DFT-PBEsol predicts that AgCd (space group Fd-3m) has an average volume per atom of 18.2 Å³/atom. Experimentally, AgCd (Pm-3m) has a volume of 18.46 Å³/atom (diffraction).